Calculations on tetragonal NaO₂Tm (space group I4₁/amd, No. 141) with PBE yield a volume of 14 Å³/atom.
Experiment gives O2Si (phase not stated) a mean surface energy of 0.2577 J/m² (powder, filler surface in air, sum of dispersion and polar components, gravimetric wetting measurement). With PBE, we obtain for a (001)-oriented surface of stishovite (O₂Si) (film 4.0 angstroms in thickness) (remark: doubtful: it includes the strain energy of another functional's geometry) a surface energy of 2.9 J/m2.
With rSCAN, we obtain for AsP (space group Cmc21) (remark: doubtful: it includes the strain energy of another functional's geometry) an energy of mixing from P and As in the Cmce structure of 44.85 meV/atom.
Experimentally, bulk GaSe (P63/mmc) has a smallest direct gap of 1.97 eV (powder, diffuse reflectance). With LAK, we obtain for a sheet of beta-GaSe (space group P63/mmc) (1 layer) a calculated smallest direct gap of 2.959 eV.
With PBE, we obtain for the (100) surface of Y2Sc3N5 (space group C2/m) (14.3 Å film) a mean distance to the nearest neighbour of 2.163 Å, a distance between the film's outermost nuclei of 12.97 Å and a shortest distance between two atoms of 1.962 Å.
Calculations on a (100)-oriented surface of tetragonal Cd₂Te₃Zn (space group I-4m2, No. 119) (film 6.7 angstroms in thickness) with revPBE+D3(BJ) (remark: doubtful: it includes the strain energy of another functional's geometry) yield a surface energy of 0.5 J/m2.
Calculations on fluorine substituting for oxygen (3-fold site) in rhombohedral Ge₂MgO₆Zn (space group R3, No. 146) (site fraction 1/24) with PW91 (remark: doubtful: it includes the strain energy of another functional's geometry) yield a substitution energy of 0.6 eV.
With PBEsol, we obtain for a (010)-oriented surface of orthorhombic Al₂PtTa (space group Pmc2₁, No. 26) (film 5.7 angstroms in thickness) a density of states within about 0.2 eV of the Fermi level of 1.087 states/eV per atom.
With PBEsol, we obtain for hexagonal Ba₆KRb (space group P-6m2, No. 187) a bulk modulus of 7 GPa.
Calculations on K2MgZnF6 (space group Fm-3m) with PBEsol yield a formation energy of -2.9 eV/atom.
Calculations on trigonal CGe₂Si (space group P3m1, No. 156) with PBEsol yield a volume of 16 Å³/atom.
Calculations on a neutral O vacancy in β-PbO (space group Pbcm) (32-atom cell, Pb-rich) with LDA (remark: doubtful: it includes the strain energy of another functional's geometry) yield a formation energy of 1.1 eV.
With r2SCAN, we obtain for a neutral germanium vacancy in cubic C₃GeTa₄ (space group P-43m, No. 215) (supercell of 64 atoms) a mean outward shift of the defect site's first shell of neighbours of -0.088 Å and a largest shift of a host atom of 0.094 Å.
With PBEsol, we obtain for a (100)-oriented surface of orthorhombic CCsNS (space group Pnma, No. 62) (film 7.9 angstroms in thickness) an ionization potential of 5.5 eV.
Calculations on a (11-20)-oriented surface of trigonal Mg₃P₂ (space group P-3m1, No. 164) (film 8.3 angstroms in thickness) with HSE06@PBE yield an electron affinity of 3.1 eV.
Measurements on AlN (P63mc) find an ionisation energy of 9.5 eV (air-exposed epitaxial film, unchanged after sputter and anneal, synchrotron ARUPS). With HSE06@PBE, we obtain for a (10-10)-oriented surface of wurtzite AlN (space group P6₃mc, No. 186) (film 16.2 angstroms in thickness) an ionization potential of 6.6 eV.
Calculations on a neutral indium vacancy (site 1 of 3) in rhombohedral BiIn₃O₆ (space group R3, No. 146) (30-atom supercell, elemental reference states) with PBEsol yield a formation energy of 5.5 eV.
Calculations on orthorhombic GaInSb₂ (space group Pmn2₁, No. 31) with LDA yield a lattice constant a of 4.410 Å, a lattice constant b of 7.661 Å, a lattice constant c of 7.254 Å, a density of 5.801 g/cm³, a mean distance to the nearest neighbour of 2.664 Å and a shortest distance between two atoms of 2.617 Å.
With PET-OMat-S (machine-learned potential), we obtain for a neutral copper vacancy in 2H-CuInO₂ (space group P6₃/mmc, No. 194) (32-atom supercell, elemental reference states) a formation energy of 1.0 eV.
Calculations on Pb substituting for Bi in Rh2Bi (space group Fm-3m) (1 in 8) with PBEsol yield a density of states within about 0.4 eV of the Fermi level of 0.576 states/eV per atom.
As measured, BrCu (F-43m) has a band gap of 3.07 eV. With r2SCAN, we obtain for beta-BrCu (space group P6₃mc, No. 186) a calculated band gap of 0.9 eV.
Calculations on L10 NiPt (space group P4/mmm) with PBEsol yield a density of 16.40 g/cm³, a mean distance to the nearest neighbour of 2.605 Å, a mean distance from Pt to its 12 nearest neighbours of 2.631 Å and a mean distance from Ni to its 12 nearest neighbours of 2.631 Å.
In the lab, Fe (Im-3m) shows a C44 of 118 GPa (bcc, single crystal, 298 K), an ordered moment of 2.175 μB (α, for Fe, 300 K, spin moment), a Poisson's ratio of 0.29 (polycrystal, 295 K), a longitudinal speed of sound of 5.97 km/s (polycrystal, 300 K, inelastic X-ray scattering), a transverse speed of sound of 3225 m/s, or 3.225 km/s (polycrystal, soft iron) and a Debye temperature of 470 K (compiled low-temperature limit). Calculations on bcc Fe (space group Im-3m, No. 229) with LDA (remark: doubtful: the cell isn't fully relaxed) yield an elastic constant C44 of 187.8 GPa, a largest spin moment on one atom of 2.037 μB, a Poisson's ratio (Hill average) of 0.297, a longitudinal speed of sound in a polycrystal of 7.265 km/s, a transverse speed of sound in a polycrystal of 3.905 km/s and an elastic Debye temperature of 593.3 K.
With PBE, we obtain for a 2D sheet of S₈TaW₃ a work function of 5.8 eV.